Computed values

HfN [F-43m] by GGA-PBEsol (remark: without LO-TO splitting) → highest-frequency Γ mode without LO–TO splitting 513 1/cm
Zn₃SeTe₂ [P3m1, trigonal] by GGA-PBE (remark: without LO-TO splitting) → highest-frequency Γ mode without LO–TO splitting 207 1/cm
BaPb₃Al₂Ta₂O₁₂ [I4mm, tetragonal] by GGA-PBEsol (remark: without LO-TO splitting) → highest-frequency Γ mode without LO–TO splitting 920 1/cm
Sr₂BiTaO₆ [P4/mmm, tetragonal] by SevenNet-0 (machine-learned potential) (remark: without LO-TO splitting) → highest-frequency Γ mode without LO–TO splitting 731 1/cm
LiPbH₃ [Pm3̄m, cubic] by GGA-PBE (remark: without LO-TO splitting) → highest-frequency Γ mode without LO–TO splitting 1033 1/cm
Ba2SeS [P4/mmm], +3.6% biaxial strain in the (001) plane, other dimensions held by GGA-PBEsol (remark: without LO-TO splitting) → highest-frequency Γ mode without LO–TO splitting 150 1/cm
KNbO3 [Amm2], +2% uniaxial strain along [100] by GGA-PBE (remark: without LO-TO splitting) → highest-frequency Γ mode without LO–TO splitting 582 1/cm [experiment: unstrained KNbO3 (orthorhombic perovskite, Amm2): highest zone-centre phonon 600 cm⁻¹ (ceramic, 300 K, Raman)]
Tl₂InVF₆ [Fm3̄m, cubic] by PET-OMat-S (machine-learned potential) (remark: without LO-TO splitting) → highest-frequency Γ mode without LO–TO splitting 490 1/cm
NaLi2Bi3S6 [C2/m], +3% biaxial strain in the (010) plane by r²SCAN (remark: without LO-TO splitting) → highest-frequency Γ mode without LO–TO splitting 256 1/cm
TaWN₂ [Pmm2, orthorhombic], +1% biaxial strain in the (010) plane by GGA-PBEsol (remark: without LO-TO splitting) → highest-frequency Γ mode without LO–TO splitting 586 1/cm
PtCu₂NiSi₄ [Pm, monoclinic] by PET-OMat-S (machine-learned potential) (remark: without LO-TO splitting) → highest-frequency Γ mode without LO–TO splitting 372 1/cm
BaCaVO4 [I4mm] by PET-OMat-S (machine-learned potential) (remark: without LO-TO splitting) → highest-frequency Γ mode without LO–TO splitting 602 1/cm